{"formula": "NiCu2Zn", "sg": "P4/mmm", "case": "at p = 1.5 GPa", "xc": "PBEsol", "lattice parameter a [angstrom]": 3.532, "c-axis length [angstrom]": 3.635, "ρ_calc [g cm⁻³]": 9.196, "average nearest-neighbor distance [angstrom]": 2.498, "shortest Zn–neighbor distance in the first coordination shell [angstrom]": 2.498, "distance from zinc to the furthest atom in its first coordination sphere [angstrom]": 2.534, "measured": "NiCu2Zn (P4/mmm) at ambient pressure: a = 3.635, c = 3.635 Å"}
{"formula": "ordered Ge0.3Si0.7", "sg": "Cm", "case": "-2.4% strain applied along the [010] axis", "xc": "RPBE", "remark": "doubtful: the gap is so narrow that the bands may be inverted", "electron band mass [m_e]": 0.26}
{"formula": "TaNbTe2Se2", "case": "atomically thin sheet", "xc": "PBE", "average nearest-neighbor distance [angstrom]": 2.677, "thickness d from the bottommost to the topmost atom [angstrom]": 3.647, "lattice parameter a [angstrom]": 3.572, "cell parameter along the b axis [angstrom]": 6.244, "mean Te-site bond distance (CN = 3) [angstrom]": 2.824}
{"formula": "Sr2GaNbO6", "sg": "P4/mmm", "xc": "PBE", "electron band mass [m_e]": 0.40}
{"formula": "Fe3Co2", "sg": "Fmmm", "case": "+0.75% biaxial strain in the (001) plane", "xc": "PBEsol", "lattice parameter a [angstrom]": 2.805, "cell parameter along the b axis [angstrom]": 3.975, "c-axis length [angstrom]": 19.66, "ρ_calc [g cm⁻³]": 8.648, "average nearest-neighbor distance [angstrom]": 2.407, "shortest Co–neighbor distance in the first coordination shell [angstrom]": 2.401}
{"formula": "B2NP", "sg": "R3m", "xc": "RPBE", "volume [A^3/atom]": 8.9}
{"formula": "niobium phosphide (NbP)", "sg": "P-6m2", "xc": "PBEsol", "density of states N(E) averaged over approximately EF ± 0.2 eV [states/eV per atom]": 0.254}
{"formula": "Tl2Li2SnS4", "sg": "Ibam", "xc": "PBE", "electron band mass [m_e]": 0.51}
{"formula": "gallium telluride (GaTe)", "case": "atomically thin sheet, both in-plane lattice constants changed by +1.5%", "xc": "HSE06@PBE", "calculated E_gap [eV]": 1.89}
{"formula": "CaZrCo4Si4", "sg": "C2/m", "case": "-1.5% strain applied along the [010] axis", "xc": "PET-OMat-S (machine-learned potential)", "volume [A^3/atom]": 14.1}
{"formula": "Cd3S2Se", "sg": "I4/mmm", "xc": "PET-MAD-S 1.6 (machine-learned potential)", "formation energy [eV atom⁻¹]": -0.71}
{"formula": "lithium aluminum selenide (LiAlSe2)", "sg": "R3m", "xc": "PBE", "calculated E_gap [eV]": 0.73, "measured": "LiAlSe2 (Pna21): band gap 3.6 eV (powder, optical band gap)"}
{"formula": "Hf2Sb", "sg": "P4/nmm", "xc": "PBE", "ρ_calc [g cm⁻³]": 11.96, "average nearest-neighbor distance [angstrom]": 2.901, "lattice parameter a [angstrom]": 4.092, "c-axis length [angstrom]": 7.942, "avg. 1NN shell distance (Hf site) [angstrom]": 3.165}
{"formula": "SrCaZr2O6", "sg": "P4/mmm", "xc": "PBE", "remark": "doubtful", "reciprocal of the direction-averaged inverse hole effective mass [m_e]": 1.287}
{"formula": "MgZnPF", "sg": "P-6m2", "xc": "PBEsol", "remark": "doubtful", "lowest zone-center optical phonon frequency (negative if imaginary) [1/cm]": -46.42}
{"formula": "InGaAl2P4", "sg": "Pm", "case": "-1.5% strain applied along the [010] axis", "xc": "r2SCAN", "distance from phosphorus to the furthest atom in its first coordination sphere [angstrom]": 2.550, "mean transverse strain ε_trans [%]": 0.352}
{"formula": "ZrTiNb2N4", "sg": "C2/m", "case": "+1% strain applied along the [100] axis", "xc": "MACE-MPA-0 (machine-learned potential)", "ΔE vs. the undeformed cell [meV/atom]": 0.645, "uniaxial stress (+ tensile, − compressive) [GPa]": 1.932}
{"formula": "Hg2MgSTe2", "sg": "Imm2", "xc": "PBEsol", "remark": "without LO-TO splitting", "top zone-centre optical mode [1/cm]": 323}
{"formula": "PbCaHf2O6", "sg": "Pmm2", "xc": "PBEsol", "volume [A^3/atom]": 13.8}
{"formula": "Au3Cu3In2", "sg": "Amm2", "xc": "r2SCAN", "formation energy [eV atom⁻¹]": -0.06}
{"formula": "Re3Fe3Pt2", "sg": "Amm2", "case": "-1.5% uniaxial strain along [001]", "xc": "PET-OMat-S (machine-learned potential)", "ΔE vs. the undeformed cell [meV/atom]": 2.776, "uniaxial stress (+ tensile, − compressive) [GPa]": -4.416}
{"formula": "Ga7Te10", "sg": "R32", "case": "-2.4% strain applied along the [1-100] axis", "xc": "MACE-MPA-0 (machine-learned potential)", "ΔE vs. the undeformed cell [meV/atom]": 1.897, "uniaxial stress (+ tensile, − compressive) [GPa]": -0.757}
{"formula": "fluorite hafnium oxide", "xc": "optB88-vdW", "remark": "doubtful: it includes the strain energy of another functional's geometry", "relative energy vs. the P21/c polymorph [meV/atom]": 78.81}
{"formula": "GeSi2O6", "sg": "C2", "case": "(001) in-plane biaxial strain of +3%, no out-of-plane cell relaxation", "xc": "PBEsol", "electron band mass [m_e]": 0.54}